First-principles data

formula  space group  system  method  result  lab value
Al2Cu  No. 123  -  LDA (VWN)  DOS within ~0.2 eV of E_F 0.308 states/eV per atom; mean carrier speed at the Fermi energy 10.62 10⁵ m/s  -
K2PbF6  Fm-3m  -  r²SCAN  theoretical lowest direct band-gap energy E_dir 4.200 eV  -
HfSnS4  No. 7  -  PBEsol  harmonic mean of the directional hole effective masses 0.520 m₀  -
BN  No. 42  -1.2% isotropic strain within the (010) plane  HSE06@PBE  theoretical lowest direct band-gap energy E_dir 5.998 eV  BN (hexagonal (layered), P63/mmc): smallest direct gap = 6.42 eV (film, 300 K, photocurrent excitation spectroscopy)
Sn2Se3Te  P3m1  -  r²SCAN  DOS within ~0.2 eV of E_F 0.490 states/eV per atom  -
WNb3STe7  No. 6  -  rev-vdW-DF2  cell volume per atom 25.3 Å³ per atom  -
Al2AsBi  No. 160  -  PBEsol  cell volume per atom 27.1 Å³ per atom  -
Sc2In3AlN6  No. 8  -1.2% isotropic strain within the (001) plane  PBE  longest Sc bond length in the first coordination shell 2.328 angstrom; ε_⊥ (normal to the (001) plane) 1.100 %  -
wurtzite BeTe  -  -0.75% axial strain in the [11-20] direction  PBEsol  cell volume per atom 22.0 Å³ per atom  -
Ag2Sb2O3Se3  R3  at 4 GPa  PBE  ρ_calc 6.344 g cm⁻³; ⟨d_NN⟩ 2.348 angstrom; average Sb-site bond length (3 nearest neighbors) 2.016 angstrom  -
baddeleyite-type HfO2  -  under +1.8% shear between [001] and [010]  PBE  electron effective mass m* 1.45 m₀  -
Ni3Cu3In2  No. 166  -  PBE  DOS within ~0.2 eV of E_F 0.568 states/eV per atom  -
Bi2SSeTe  R3m  -  PBE+D3  theoretical E_gap 0.23 eV  -
La3TiAl2O9  No. 65  +1.6% isotropic strain within the (001) plane  LAK  DOS within ~0.4 eV of E_F 0.186 states/eV per atom; spin polarization near the Fermi level 72.48 %; maximum local spin moment 0.717 Bohr magnetons  -
TaV3Pd2C  No. 227  -  PBE  net magnetization 0.00 μB per atom  -
Ga3Al5N8  No. 8  -1% isotropic strain within the (001) plane  PBEsol  cell volume per atom 10.7 Å³ per atom  -